Calculated properties

* delafossite CoCuO₂: r²SCAN+U+rVV10 rigidity modulus 79 GPa, Young's modulus (Y) 210 GPa
* AlAs₆Ba₁₁Sb₃ (space group Iba2, orthorhombic): r2SCAN rigidity modulus 16 GPa, Young's modulus (Y) 39 GPa
* Ge₃MnO₈ (space group Cmmm, orthorhombic): r2SCAN rigidity modulus 146 GPa, Young's modulus (Y) 367 GPa
* AgBeLiSiTe₄ (space group I-4, tetragonal): r²SCAN+rVV10 rigidity modulus 17 GPa, Young's modulus (Y) 46 GPa
* PS₂Sc₄Si (space group I4/mmm, tetragonal): PBEsol rigidity modulus 64 GPa, Young's modulus (Y) 159 GPa
* GeHg₂S₂ (space group P-4m2, tetragonal): r²SCAN+rVV10 rigidity modulus 12 GPa, Young's modulus (Y) 31 GPa
* AlBe₆CuLi (space group I4₁md, tetragonal): r2SCAN rigidity modulus 117 GPa, Young's modulus (Y) 259 GPa
* BaSnTe₄Tl₂ (space group Pnma, orthorhombic): r²SCAN+rVV10 rigidity modulus 8 GPa, Young's modulus (Y) 21 GPa
* AgBa₂Bi (space group Fm-3m, cubic): r²SCAN+rVV10 rigidity modulus 18 GPa, Young's modulus (Y) 45 GPa
* ScTiB4 (space group P6/mmm): r2SCAN rigidity modulus 240 GPa, Young's modulus (Y) 530 GPa
* CsPdTe (space group Pnma, orthorhombic): r2SCAN rigidity modulus 9 GPa, Young's modulus (Y) 23 GPa
* AgBiNa₂ (space group Cmcm, orthorhombic): r²SCAN+rVV10 rigidity modulus 15 GPa, Young's modulus (Y) 38 GPa
* Fe₂MgO₆Pd (space group R3, rhombohedral): r²SCAN+U rigidity modulus 90 GPa, Young's modulus (Y) 234 GPa
* Hf8ReOs7 (space group Pm-3m): r2SCAN rigidity modulus 128 GPa, Young's modulus (Y) 324 GPa
* O₂₆Sn₇Ti₆ (space group C2/c, monoclinic): r2SCAN rigidity modulus 90 GPa, Young's modulus (Y) 235 GPa
* AlBr (space group Cmcm, orthorhombic): r²SCAN+D4 rigidity modulus 11 GPa, Young's modulus (Y) 27 GPa
* AuBiP₂S₆ (space group R3, rhombohedral): r2SCAN rigidity modulus 9 GPa, Young's modulus (Y) 24 GPa
* C₃NNb₄ (space group Pm-3m, cubic): r2SCAN rigidity modulus 202 GPa, Young's modulus (Y) 500 GPa
* AsLaS (space group Pnma, orthorhombic): r²SCAN+D4 rigidity modulus 49 GPa, Young's modulus (Y) 123 GPa
* CsSbZn (space group P6₃/mmc, hexagonal): r²SCAN+rVV10 rigidity modulus 19 GPa, Young's modulus (Y) 48 GPa
* Cr4C3N (space group P-6m2): r2SCAN rigidity modulus 285 GPa, Young's modulus (Y) 681 GPa
* AgAlTe₂ (space group P-4m2, tetragonal): r²SCAN+rVV10 rigidity modulus 16 GPa, Young's modulus (Y) 43 GPa
* O₁₁Ta₂W₂ (space group C2, monoclinic): r²SCAN+U rigidity modulus 66 GPa, Young's modulus (Y) 178 GPa
* NdAl2C2 (space group P-3m1): r2SCAN rigidity modulus 122 GPa, Young's modulus (Y) 288 GPa
* MgSc2S3 (space group Immm): r²SCAN+rVV10 rigidity modulus 61 GPa, Young's modulus (Y) 151 GPa
* CuLa₃O₆ (space group P2/m, monoclinic): r²SCAN+U+rVV10 rigidity modulus 57 GPa, Young's modulus (Y) 149 GPa
* Ag₄Sn (space group R-3m, rhombohedral): r²SCAN+rVV10 rigidity modulus 22 GPa, Young's modulus (Y) 60 GPa
* GeHfNTi₂ (space group Cmcm, orthorhombic): r2SCAN rigidity modulus 109 GPa, Young's modulus (Y) 272 GPa
* zinc-blende InSb (space group F-43m): r2SCAN rigidity modulus 22 GPa, Young's modulus (Y) 58 GPa [expt.: shear modulus = 23 GPa (isotropic average), Young's modulus = 61.9 GPa (zincblende, isotropic polycrystal average)]
* Al₄Ga₄OsRu₃ (space group P3₂12, trigonal): r2SCAN rigidity modulus 113 GPa, Young's modulus (Y) 282 GPa
* BiKO₆Ti₂ (space group Pma2, orthorhombic): r2SCAN rigidity modulus 35 GPa, Young's modulus (Y) 88 GPa [expt.: BiKO6Ti2 (alloy, P4mm): Young's modulus = 120 GPa (dynamic mechanical analysis)]
* MnPd₂Sc (space group P4/mmm, tetragonal): r2SCAN rigidity modulus 36 GPa, Young's modulus (Y) 99 GPa